Calculated properties

| Compound | Space group | Method | Remark | Result | experimental value |
|---|---|---|---|---|---|
| Al$_2$GeTe | No. 122 | DFT-r2SCAN | - | r2SCAN phonon thermal conductivity in the a direction at 300 K from Boltzmann transport theory 22.91 W/m-K; b-axis κ$_l$ at T = 300 K obtained by solving the BTE with the r²SCAN functional 22.91 W/m-K; c-axis phonon thermal conductivity κ$_{ph}$ at T = 300 K (Boltzmann transport equation, r²SCAN meta-GGA) 21.44 W/m-K; Λ at κ$_{cum}$/κ$_L$ = 0.5 (r2SCAN phonon BTE, 300 K) 374.0 nm; direction-averaged phonon thermal conductivity of the isotopically pure crystal at 300 K from the Boltzmann transport equation with r2SCAN 23.65 W/m-K; relative weight of four-phonon processes in the scattering of heat-conducting phonons at 300 K (r2SCAN Boltzmann transport) 9.0 % | - |
| Pt$_2$NaSe$_3$ | No. 186 | DFT-r2SCAN | - | r2SCAN phonon thermal conductivity in the a direction at 300 K from Boltzmann transport theory 3.80 W/m-K; b-axis κ$_l$ at T = 300 K obtained by solving the BTE with the r²SCAN functional 3.80 W/m-K; c-axis phonon thermal conductivity κ$_{ph}$ at T = 300 K (Boltzmann transport equation, r²SCAN meta-GGA) 0.45 W/m-K; Λ at κ$_{cum}$/κ$_L$ = 0.5 (r2SCAN phonon BTE, 300 K) 37.0 nm; direction-averaged phonon thermal conductivity of the isotopically pure crystal at 300 K from the Boltzmann transport equation with r2SCAN 2.73 W/m-K; relative weight of four-phonon processes in the scattering of heat-conducting phonons at 300 K (r2SCAN Boltzmann transport) 9.0 % | - |
| HgIn4As4Se | R3m | r2SCAN+rVV10 | without scattering by electrons | r2SCAN phonon thermal conductivity in the a direction at 300 K from Boltzmann transport theory 3.52 W/m-K; b-axis κ$_l$ at T = 300 K obtained by solving the BTE with the r²SCAN functional 3.52 W/m-K; c-axis phonon thermal conductivity κ$_{ph}$ at T = 300 K (Boltzmann transport equation, r²SCAN meta-GGA) 1.15 W/m-K; direction-averaged phonon thermal conductivity of the isotopically pure crystal at 300 K from the Boltzmann transport equation with r2SCAN 2.74 W/m-K; r2SCAN Boltzmann-transport lattice thermal conductivity κ$_l$ along the best-conducting direction at 300 K 3.52 W/m-K | - |
| ScNdTe$_3$ | No. 63 | r2SCAN+rVV10 | without scattering by electrons | r2SCAN phonon thermal conductivity in the a direction at 300 K from Boltzmann transport theory 3.04 W/m-K; b-axis κ$_l$ at T = 300 K obtained by solving the BTE with the r²SCAN functional 1.41 W/m-K; c-axis phonon thermal conductivity κ$_{ph}$ at T = 300 K (Boltzmann transport equation, r²SCAN meta-GGA) 1.75 W/m-K; direction-averaged phonon thermal conductivity of the isotopically pure crystal at 300 K from the Boltzmann transport equation with r2SCAN 2.10 W/m-K; r2SCAN Boltzmann-transport lattice thermal conductivity κ$_l$ along the best-conducting direction at 300 K 3.04 W/m-K | - |
| MgHgSi2As4 | I-4 | DFT-r2SCAN | - | r2SCAN phonon thermal conductivity in the a direction at 300 K from Boltzmann transport theory 3.85 W/m-K; b-axis κ$_l$ at T = 300 K obtained by solving the BTE with the r²SCAN functional 3.85 W/m-K; c-axis phonon thermal conductivity κ$_{ph}$ at T = 300 K (Boltzmann transport equation, r²SCAN meta-GGA) 3.07 W/m-K; Λ at κ$_{cum}$/κ$_L$ = 0.5 (r2SCAN phonon BTE, 300 K) 62.1 nm; direction-averaged phonon thermal conductivity of the isotopically pure crystal at 300 K from the Boltzmann transport equation with r2SCAN 3.64 W/m-K; relative weight of four-phonon processes in the scattering of heat-conducting phonons at 300 K (r2SCAN Boltzmann transport) 22.2 % | - |
| TiS3 | P21/m | r2SCAN+rVV10 | - | r2SCAN phonon thermal conductivity in the a direction at 300 K from Boltzmann transport theory 7.64 W/m-K; b-axis κ$_l$ at T = 300 K obtained by solving the BTE with the r²SCAN functional 15.96 W/m-K; c-axis phonon thermal conductivity κ$_{ph}$ at T = 300 K (Boltzmann transport equation, r²SCAN meta-GGA) 1.77 W/m-K; Λ at κ$_{cum}$/κ$_L$ = 0.5 (r2SCAN phonon BTE, 300 K) 33.8 nm; direction-averaged phonon thermal conductivity of the isotopically pure crystal at 300 K from the Boltzmann transport equation with r2SCAN 8.48 W/m-K; relative weight of four-phonon processes in the scattering of heat-conducting phonons at 300 K (r2SCAN Boltzmann transport) 12.0 % | thermal conductivity 3.7 W/(m K) (polycrystal, 95% dense, 325 K, laser flash diffusivity) |
| hexagonal dilithium peroxide | No. 194 | DFT-r2SCAN | - | r2SCAN phonon thermal conductivity in the a direction at 300 K from Boltzmann transport theory 7.28 W/m-K; b-axis κ$_l$ at T = 300 K obtained by solving the BTE with the r²SCAN functional 7.28 W/m-K; c-axis phonon thermal conductivity κ$_{ph}$ at T = 300 K (Boltzmann transport equation, r²SCAN meta-GGA) 5.70 W/m-K; Λ at κ$_{cum}$/κ$_L$ = 0.5 (r2SCAN phonon BTE, 300 K) 6.4 nm; direction-averaged phonon thermal conductivity of the isotopically pure crystal at 300 K from the Boltzmann transport equation with r2SCAN 6.83 W/m-K; relative weight of four-phonon processes in the scattering of heat-conducting phonons at 300 K (r2SCAN Boltzmann transport) 18.0 % | - |
| HgB4O7 | Pmn21 | DFT-r2SCAN | - | r2SCAN phonon thermal conductivity in the a direction at 300 K from Boltzmann transport theory 4.44 W/m-K; b-axis κ$_l$ at T = 300 K obtained by solving the BTE with the r²SCAN functional 9.39 W/m-K; c-axis phonon thermal conductivity κ$_{ph}$ at T = 300 K (Boltzmann transport equation, r²SCAN meta-GGA) 8.14 W/m-K; Λ at κ$_{cum}$/κ$_L$ = 0.5 (r2SCAN phonon BTE, 300 K) 7.5 nm; direction-averaged phonon thermal conductivity of the isotopically pure crystal at 300 K from the Boltzmann transport equation with r2SCAN 7.55 W/m-K; relative weight of four-phonon processes in the scattering of heat-conducting phonons at 300 K (r2SCAN Boltzmann transport) 9.4 % | - |
| HfSi$_2$O$_6$ | No. 15 | DFT-r2SCAN | - | r2SCAN phonon thermal conductivity in the a direction at 300 K from Boltzmann transport theory 9.60 W/m-K; b-axis κ$_l$ at T = 300 K obtained by solving the BTE with the r²SCAN functional 9.76 W/m-K; c-axis phonon thermal conductivity κ$_{ph}$ at T = 300 K (Boltzmann transport equation, r²SCAN meta-GGA) 13.61 W/m-K; Λ at κ$_{cum}$/κ$_L$ = 0.5 (r2SCAN phonon BTE, 300 K) 50.4 nm; direction-averaged phonon thermal conductivity of the isotopically pure crystal at 300 K from the Boltzmann transport equation with r2SCAN 10.79 W/m-K; relative weight of four-phonon processes in the scattering of heat-conducting phonons at 300 K (r2SCAN Boltzmann transport) 11.4 % | - |
| ν-dysprosium orthoborate | - | DFT-r2SCAN | - | r2SCAN phonon thermal conductivity in the a direction at 300 K from Boltzmann transport theory 3.54 W/m-K; b-axis κ$_l$ at T = 300 K obtained by solving the BTE with the r²SCAN functional 3.25 W/m-K; c-axis phonon thermal conductivity κ$_{ph}$ at T = 300 K (Boltzmann transport equation, r²SCAN meta-GGA) 3.59 W/m-K; Λ at κ$_{cum}$/κ$_L$ = 0.5 (r2SCAN phonon BTE, 300 K) 20.2 nm; direction-averaged phonon thermal conductivity of the isotopically pure crystal at 300 K from the Boltzmann transport equation with r2SCAN 3.23 W/m-K; relative weight of four-phonon processes in the scattering of heat-conducting phonons at 300 K (r2SCAN Boltzmann transport) 8.0 % | - |
| sulvanite-type copper vanadium telluride | - | r2SCAN+rVV10 | - | r2SCAN phonon thermal conductivity in the a direction at 300 K from Boltzmann transport theory 6.79 W/m-K; b-axis κ$_l$ at T = 300 K obtained by solving the BTE with the r²SCAN functional 6.79 W/m-K; c-axis phonon thermal conductivity κ$_{ph}$ at T = 300 K (Boltzmann transport equation, r²SCAN meta-GGA) 6.79 W/m-K; Λ at κ$_{cum}$/κ$_L$ = 0.5 (r2SCAN phonon BTE, 300 K) 109.7 nm; direction-averaged phonon thermal conductivity of the isotopically pure crystal at 300 K from the Boltzmann transport equation with r2SCAN 6.94 W/m-K; relative weight of four-phonon processes in the scattering of heat-conducting phonons at 300 K (r2SCAN Boltzmann transport) 11.9 % | - |
| CuInCr4S8 | F-43m | DFT-r2SCAN | without scattering by spins | r2SCAN phonon thermal conductivity in the a direction at 300 K from Boltzmann transport theory 12.54 W/m-K; b-axis κ$_l$ at T = 300 K obtained by solving the BTE with the r²SCAN functional 12.54 W/m-K; c-axis phonon thermal conductivity κ$_{ph}$ at T = 300 K (Boltzmann transport equation, r²SCAN meta-GGA) 12.54 W/m-K; direction-averaged phonon thermal conductivity of the isotopically pure crystal at 300 K from the Boltzmann transport equation with r2SCAN 12.65 W/m-K; r2SCAN Boltzmann-transport lattice thermal conductivity κ$_l$ along the best-conducting direction at 300 K 12.54 W/m-K | - |
| NiMgGe$_2$O$_6$ | No. 15 | DFT-r2SCAN | without scattering by spins | r2SCAN phonon thermal conductivity in the a direction at 300 K from Boltzmann transport theory 11.05 W/m-K; b-axis κ$_l$ at T = 300 K obtained by solving the BTE with the r²SCAN functional 10.65 W/m-K; c-axis phonon thermal conductivity κ$_{ph}$ at T = 300 K (Boltzmann transport equation, r²SCAN meta-GGA) 16.79 W/m-K; direction-averaged phonon thermal conductivity of the isotopically pure crystal at 300 K from the Boltzmann transport equation with r2SCAN 13.41 W/m-K; r2SCAN Boltzmann-transport lattice thermal conductivity κ$_l$ along the best-conducting direction at 300 K 18.08 W/m-K | - |
| ZnNa$_2$GeO$_4$ | No. 7 | DFT-r2SCAN | - | r2SCAN phonon thermal conductivity in the a direction at 300 K from Boltzmann transport theory 6.49 W/m-K; b-axis κ$_l$ at T = 300 K obtained by solving the BTE with the r²SCAN functional 5.18 W/m-K; c-axis phonon thermal conductivity κ$_{ph}$ at T = 300 K (Boltzmann transport equation, r²SCAN meta-GGA) 7.32 W/m-K; Λ at κ$_{cum}$/κ$_L$ = 0.5 (r2SCAN phonon BTE, 300 K) 59.2 nm; direction-averaged phonon thermal conductivity of the isotopically pure crystal at 300 K from the Boltzmann transport equation with r2SCAN 6.50 W/m-K; relative weight of four-phonon processes in the scattering of heat-conducting phonons at 300 K (r2SCAN Boltzmann transport) 9.6 % | - |
| HfAg$_4$Te$_4$ | No. 121 | DFT-r2SCAN | - | r2SCAN phonon thermal conductivity in the a direction at 300 K from Boltzmann transport theory 0.90 W/m-K; b-axis κ$_l$ at T = 300 K obtained by solving the BTE with the r²SCAN functional 0.90 W/m-K; c-axis phonon thermal conductivity κ$_{ph}$ at T = 300 K (Boltzmann transport equation, r²SCAN meta-GGA) 0.60 W/m-K; Λ at κ$_{cum}$/κ$_L$ = 0.5 (r2SCAN phonon BTE, 300 K) 64.5 nm; direction-averaged phonon thermal conductivity of the isotopically pure crystal at 300 K from the Boltzmann transport equation with r2SCAN 0.80 W/m-K; relative weight of four-phonon processes in the scattering of heat-conducting phonons at 300 K (r2SCAN Boltzmann transport) 24.1 % | - |
| grattarolaite (Fe3O3(PO4)) | R3m | DFT-r2SCAN | without scattering by spins | r2SCAN phonon thermal conductivity in the a direction at 300 K from Boltzmann transport theory 4.36 W/m-K; b-axis κ$_l$ at T = 300 K obtained by solving the BTE with the r²SCAN functional 4.36 W/m-K; c-axis phonon thermal conductivity κ$_{ph}$ at T = 300 K (Boltzmann transport equation, r²SCAN meta-GGA) 4.40 W/m-K; direction-averaged phonon thermal conductivity of the isotopically pure crystal at 300 K from the Boltzmann transport equation with r2SCAN 4.38 W/m-K; r2SCAN Boltzmann-transport lattice thermal conductivity κ$_l$ along the best-conducting direction at 300 K 4.40 W/m-K | - |
| PrSeBr | No. 14 | r2SCAN+rVV10 | - | r2SCAN phonon thermal conductivity in the a direction at 300 K from Boltzmann transport theory 0.97 W/m-K; b-axis κ$_l$ at T = 300 K obtained by solving the BTE with the r²SCAN functional 1.60 W/m-K; c-axis phonon thermal conductivity κ$_{ph}$ at T = 300 K (Boltzmann transport equation, r²SCAN meta-GGA) 1.27 W/m-K; Λ at κ$_{cum}$/κ$_L$ = 0.5 (r2SCAN phonon BTE, 300 K) 6.7 nm; direction-averaged phonon thermal conductivity of the isotopically pure crystal at 300 K from the Boltzmann transport equation with r2SCAN 1.31 W/m-K; relative weight of four-phonon processes in the scattering of heat-conducting phonons at 300 K (r2SCAN Boltzmann transport) 14.0 % | - |
| half-Heusler SnPtTh | - | r2SCAN+rVV10 | - | r2SCAN phonon thermal conductivity in the a direction at 300 K from Boltzmann transport theory 4.46 W/m-K; b-axis κ$_l$ at T = 300 K obtained by solving the BTE with the r²SCAN functional 4.46 W/m-K; c-axis phonon thermal conductivity κ$_{ph}$ at T = 300 K (Boltzmann transport equation, r²SCAN meta-GGA) 4.46 W/m-K; Λ at κ$_{cum}$/κ$_L$ = 0.5 (r2SCAN phonon BTE, 300 K) 19.7 nm; direction-averaged phonon thermal conductivity of the isotopically pure crystal at 300 K from the Boltzmann transport equation with r2SCAN 4.54 W/m-K; relative weight of four-phonon processes in the scattering of heat-conducting phonons at 300 K (r2SCAN Boltzmann transport) 9.0 % | - |
| zinc telluride | - | r2SCAN+rVV10 | - | r2SCAN phonon thermal conductivity in the a direction at 300 K from Boltzmann transport theory 20.38 W/m-K; b-axis κ$_l$ at T = 300 K obtained by solving the BTE with the r²SCAN functional 20.38 W/m-K; c-axis phonon thermal conductivity κ$_{ph}$ at T = 300 K (Boltzmann transport equation, r²SCAN meta-GGA) 20.38 W/m-K; Λ at κ$_{cum}$/κ$_L$ = 0.5 (r2SCAN phonon BTE, 300 K) 454.7 nm; direction-averaged phonon thermal conductivity of the isotopically pure crystal at 300 K from the Boltzmann transport equation with r2SCAN 21.30 W/m-K; relative weight of four-phonon processes in the scattering of heat-conducting phonons at 300 K (r2SCAN Boltzmann transport) 27.1 % | thermal conductivity 18 W/(m K) (300 K) |
| VNaCs$_2$O$_4$ | No. 11 | r2SCAN+rVV10 | - | r2SCAN phonon thermal conductivity in the a direction at 300 K from Boltzmann transport theory 1.05 W/m-K; b-axis κ$_l$ at T = 300 K obtained by solving the BTE with the r²SCAN functional 1.15 W/m-K; c-axis phonon thermal conductivity κ$_{ph}$ at T = 300 K (Boltzmann transport equation, r²SCAN meta-GGA) 0.94 W/m-K; Λ at κ$_{cum}$/κ$_L$ = 0.5 (r2SCAN phonon BTE, 300 K) 13.1 nm; direction-averaged phonon thermal conductivity of the isotopically pure crystal at 300 K from the Boltzmann transport equation with r2SCAN 1.05 W/m-K; relative weight of four-phonon processes in the scattering of heat-conducting phonons at 300 K (r2SCAN Boltzmann transport) 23.2 % | - |
| BaAs$_2$O$_6$ | No. 15 | DFT-r2SCAN | - | r2SCAN phonon thermal conductivity in the a direction at 300 K from Boltzmann transport theory 3.81 W/m-K; b-axis κ$_l$ at T = 300 K obtained by solving the BTE with the r²SCAN functional 3.05 W/m-K; c-axis phonon thermal conductivity κ$_{ph}$ at T = 300 K (Boltzmann transport equation, r²SCAN meta-GGA) 6.04 W/m-K; Λ at κ$_{cum}$/κ$_L$ = 0.5 (r2SCAN phonon BTE, 300 K) 20.2 nm; direction-averaged phonon thermal conductivity of the isotopically pure crystal at 300 K from the Boltzmann transport equation with r2SCAN 3.98 W/m-K; relative weight of four-phonon processes in the scattering of heat-conducting phonons at 300 K (r2SCAN Boltzmann transport) 7.4 % | - |
| AlSiTe$_3$ | No. 162 | r2SCAN+rVV10 | - | r2SCAN phonon thermal conductivity in the a direction at 300 K from Boltzmann transport theory 6.53 W/m-K; b-axis κ$_l$ at T = 300 K obtained by solving the BTE with the r²SCAN functional 6.53 W/m-K; c-axis phonon thermal conductivity κ$_{ph}$ at T = 300 K (Boltzmann transport equation, r²SCAN meta-GGA) 1.14 W/m-K; Λ at κ$_{cum}$/κ$_L$ = 0.5 (r2SCAN phonon BTE, 300 K) 54.2 nm; direction-averaged phonon thermal conductivity of the isotopically pure crystal at 300 K from the Boltzmann transport equation with r2SCAN 4.88 W/m-K; relative weight of four-phonon processes in the scattering of heat-conducting phonons at 300 K (r2SCAN Boltzmann transport) 7.0 % | - |
| delafossite-type CuNdO$_2$ | - | DFT-r2SCAN | - | r2SCAN phonon thermal conductivity in the a direction at 300 K from Boltzmann transport theory 7.16 W/m-K; b-axis κ$_l$ at T = 300 K obtained by solving the BTE with the r²SCAN functional 7.16 W/m-K; c-axis phonon thermal conductivity κ$_{ph}$ at T = 300 K (Boltzmann transport equation, r²SCAN meta-GGA) 6.21 W/m-K; Λ at κ$_{cum}$/κ$_L$ = 0.5 (r2SCAN phonon BTE, 300 K) 36.5 nm; direction-averaged phonon thermal conductivity of the isotopically pure crystal at 300 K from the Boltzmann transport equation with r2SCAN 6.94 W/m-K; relative weight of four-phonon processes in the scattering of heat-conducting phonons at 300 K (r2SCAN Boltzmann transport) 24.5 % | - |
| In$_2$CuPS$_2$ | No. 119 | DFT-r2SCAN | - | r2SCAN phonon thermal conductivity in the a direction at 300 K from Boltzmann transport theory 8.74 W/m-K; b-axis κ$_l$ at T = 300 K obtained by solving the BTE with the r²SCAN functional 8.74 W/m-K; c-axis phonon thermal conductivity κ$_{ph}$ at T = 300 K (Boltzmann transport equation, r²SCAN meta-GGA) 6.56 W/m-K; Λ at κ$_{cum}$/κ$_L$ = 0.5 (r2SCAN phonon BTE, 300 K) 183.8 nm; direction-averaged phonon thermal conductivity of the isotopically pure crystal at 300 K from the Boltzmann transport equation with r2SCAN 8.04 W/m-K; relative weight of four-phonon processes in the scattering of heat-conducting phonons at 300 K (r2SCAN Boltzmann transport) 20.0 % | - |
| ZnAl2Se4 | Fd-3m | DFT-r2SCAN | - | r2SCAN phonon thermal conductivity in the a direction at 300 K from Boltzmann transport theory 8.15 W/m-K; b-axis κ$_l$ at T = 300 K obtained by solving the BTE with the r²SCAN functional 8.15 W/m-K; c-axis phonon thermal conductivity κ$_{ph}$ at T = 300 K (Boltzmann transport equation, r²SCAN meta-GGA) 8.15 W/m-K; Λ at κ$_{cum}$/κ$_L$ = 0.5 (r2SCAN phonon BTE, 300 K) 77.2 nm; direction-averaged phonon thermal conductivity of the isotopically pure crystal at 300 K from the Boltzmann transport equation with r2SCAN 8.33 W/m-K; relative weight of four-phonon processes in the scattering of heat-conducting phonons at 300 K (r2SCAN Boltzmann transport) 5.2 % | - |
| Ga$_4$GeAs$_2$Te | No. 121 | r2SCAN+rVV10 | - | r2SCAN phonon thermal conductivity in the a direction at 300 K from Boltzmann transport theory 17.42 W/m-K; b-axis κ$_l$ at T = 300 K obtained by solving the BTE with the r²SCAN functional 17.42 W/m-K; c-axis phonon thermal conductivity κ$_{ph}$ at T = 300 K (Boltzmann transport equation, r²SCAN meta-GGA) 15.34 W/m-K; Λ at κ$_{cum}$/κ$_L$ = 0.5 (r2SCAN phonon BTE, 300 K) 154.5 nm; direction-averaged phonon thermal conductivity of the isotopically pure crystal at 300 K from the Boltzmann transport equation with r2SCAN 17.17 W/m-K; relative weight of four-phonon processes in the scattering of heat-conducting phonons at 300 K (r2SCAN Boltzmann transport) 9.5 % | - |
| ordered MgSe$_{0.75}$S$_{0.25}$ | No. 160 | r2SCAN+rVV10 | - | r2SCAN phonon thermal conductivity in the a direction at 300 K from Boltzmann transport theory 18.15 W/m-K; b-axis κ$_l$ at T = 300 K obtained by solving the BTE with the r²SCAN functional 18.15 W/m-K; c-axis phonon thermal conductivity κ$_{ph}$ at T = 300 K (Boltzmann transport equation, r²SCAN meta-GGA) 12.17 W/m-K; Λ at κ$_{cum}$/κ$_L$ = 0.5 (r2SCAN phonon BTE, 300 K) 72.2 nm; direction-averaged phonon thermal conductivity of the isotopically pure crystal at 300 K from the Boltzmann transport equation with r2SCAN 17.27 W/m-K; relative weight of four-phonon processes in the scattering of heat-conducting phonons at 300 K (r2SCAN Boltzmann transport) 14.3 % | - |
| La$_4$Te$_7$ | No. 111 | r2SCAN+rVV10 | without scattering by electrons; metallic, and in good metals electrons carry most of the heat; the lattice part leaves out scattering by electrons, so may be too high | r2SCAN phonon thermal conductivity in the a direction at 300 K from Boltzmann transport theory 3.10 W/m-K; b-axis κ$_l$ at T = 300 K obtained by solving the BTE with the r²SCAN functional 3.10 W/m-K; c-axis phonon thermal conductivity κ$_{ph}$ at T = 300 K (Boltzmann transport equation, r²SCAN meta-GGA) 2.33 W/m-K; direction-averaged phonon thermal conductivity of the isotopically pure crystal at 300 K from the Boltzmann transport equation with r2SCAN 2.90 W/m-K; r2SCAN Boltzmann-transport lattice thermal conductivity κ$_l$ along the best-conducting direction at 300 K 3.10 W/m-K | - |
| stannite copper zinc tin sulphide | - | DFT-r2SCAN | - | r2SCAN phonon thermal conductivity in the a direction at 300 K from Boltzmann transport theory 10.01 W/m-K; b-axis κ$_l$ at T = 300 K obtained by solving the BTE with the r²SCAN functional 10.01 W/m-K; c-axis phonon thermal conductivity κ$_{ph}$ at T = 300 K (Boltzmann transport equation, r²SCAN meta-GGA) 9.51 W/m-K; Λ at κ$_{cum}$/κ$_L$ = 0.5 (r2SCAN phonon BTE, 300 K) 185.5 nm; direction-averaged phonon thermal conductivity of the isotopically pure crystal at 300 K from the Boltzmann transport equation with r2SCAN 9.96 W/m-K; relative weight of four-phonon processes in the scattering of heat-conducting phonons at 300 K (r2SCAN Boltzmann transport) 18.6 % | thermal conductivity 3 W/(m K) (300 K, measured total conductivity of a poor electrical conductor) |
| AlInCu$_2$SeS$_3$ | No. 1 | DFT-r2SCAN | - | r2SCAN phonon thermal conductivity in the a direction at 300 K from Boltzmann transport theory 5.80 W/m-K; b-axis κ$_l$ at T = 300 K obtained by solving the BTE with the r²SCAN functional 5.54 W/m-K; c-axis phonon thermal conductivity κ$_{ph}$ at T = 300 K (Boltzmann transport equation, r²SCAN meta-GGA) 5.60 W/m-K; Λ at κ$_{cum}$/κ$_L$ = 0.5 (r2SCAN phonon BTE, 300 K) 170.7 nm; direction-averaged phonon thermal conductivity of the isotopically pure crystal at 300 K from the Boltzmann transport equation with r2SCAN 5.67 W/m-K; relative weight of four-phonon processes in the scattering of heat-conducting phonons at 300 K (r2SCAN Boltzmann transport) 12.7 % | - |
| AgInSnS4 | Imma | DFT-r2SCAN | - | r2SCAN phonon thermal conductivity in the a direction at 300 K from Boltzmann transport theory 2.30 W/m-K; b-axis κ$_l$ at T = 300 K obtained by solving the BTE with the r²SCAN functional 1.94 W/m-K; c-axis phonon thermal conductivity κ$_{ph}$ at T = 300 K (Boltzmann transport equation, r²SCAN meta-GGA) 2.45 W/m-K; Λ at κ$_{cum}$/κ$_L$ = 0.5 (r2SCAN phonon BTE, 300 K) 55.9 nm; direction-averaged phonon thermal conductivity of the isotopically pure crystal at 300 K from the Boltzmann transport equation with r2SCAN 2.24 W/m-K; relative weight of four-phonon processes in the scattering of heat-conducting phonons at 300 K (r2SCAN Boltzmann transport) 10.7 % | - |
| MgHg2S3 | Imm2 | r2SCAN+rVV10 | - | r2SCAN phonon thermal conductivity in the a direction at 300 K from Boltzmann transport theory 1.61 W/m-K; b-axis κ$_l$ at T = 300 K obtained by solving the BTE with the r²SCAN functional 0.48 W/m-K; c-axis phonon thermal conductivity κ$_{ph}$ at T = 300 K (Boltzmann transport equation, r²SCAN meta-GGA) 0.66 W/m-K; Λ at κ$_{cum}$/κ$_L$ = 0.5 (r2SCAN phonon BTE, 300 K) 7.0 nm; direction-averaged phonon thermal conductivity of the isotopically pure crystal at 300 K from the Boltzmann transport equation with r2SCAN 0.92 W/m-K; relative weight of four-phonon processes in the scattering of heat-conducting phonons at 300 K (r2SCAN Boltzmann transport) 33.6 % | - |